Calculated properties

Formula & Symmetry & Case & Functional & Remark & Result & measured \\
\hline
SnScInSe$_{4}$ & F222, #22 & - & GGA-PBEsol & - & density of states within about 0.4 eV of the Fermi energy 0.256 states/eV per atom & - \\
W$_{2}$MoReSe$_{8}$ & Pmm2, #25 & As at the Se position (site 1 of 4), sublattice concentration 1/16 & PET-OMat-S (machine-learned potential) & doubtful: it includes the strain energy of another functional's geometry & substitution energy E$_{sub}$ 1.14 eV & - \\
rock-salt YBi & Fm-3m & - & GGA-PBEsol & - & V/N 30.3 Å³ per atom & - \\
ordered SnS$_{0.25}$Se$_{1.75}$ & - & isolated sheet & r²SCAN & doubtful & VBM depth below vacuum 6.41 eV & - \\
Cs$_{2}$SbCl$_{6}$ & I4$_{1}$/amd, #141 & neutral vacancy on the Cl sublattice (site 3 of 4), pure-element reservoirs, 36-atom supercell & GGA-PBE & doubtful: it includes the strain energy of another functional's geometry & E$_{form}$ 0.83 eV & - \\
Li2BiNbO6 & R-3 & (11-20) surface, 10.3 Å film & LDA & - & electron affinity 6.39 eV & - \\
Zr$_{3}$CP & R3c, #161 & - & GGA-PBE & - & density 5.862 g cm⁻³; average nearest-neighbor distance ⟨d$_{NN}$⟩ 2.368 Å; a-axis lattice constant 6.139 Å; cell length c 16.49 Å; mean interatomic distance between phosphorus and its 6 nearest neighbouring atoms 2.542 Å & - \\
NiFe (001) surface & C2/m, #12 & d$_{slab}$ = 12.8 Å & GGA-PBEsol & - & vacuum work function 4.25 eV & - \\
FeO (101) surface & P4$_{2}$/mmc, #131 & d$_{slab}$ = 9.9 Å & GGA-PBE & not the ground state & N(E$_{F}$) 0.626 states/eV per atom; DOS spin polarization near E$_{F}$ -94.70 %; largest single-site spin moment (m$_{max}$) 2.956 μB & - \\
MnNi$_{2}$Ge$_{2}$ & Cmcm, #63 & - & LDA & doubtful: a label or description may not fit the structure that was computed & V/N 12.7 Å³ per atom & - \\
HfNbSeSTe$_{2}$ & - & Bi at the Se position in a sheet, sublattice concentration 1/6 & GGA-PBEsol & - & density of states within about 0.4 eV of the Fermi energy 0.477 states/eV per atom & - \\
ordered Mg$_{0.5}$Zn$_{0.5}$O & P3m1, #156 & neutral vacancy on the Zn sublattice, 36-atom supercell & HSE06 & - & calculated largest energy gap near the Fermi level 2.610 eV; calculated highest occupied to lowest unoccupied eigenvalue gap 0.037 eV; total magnetization of the cell 2 μB; largest single-site spin moment (m$_{max}$) 0.379 μB & Mg0.5Zn0.5O (alloy, P63mc): band gap = 4.5 eV (film) \\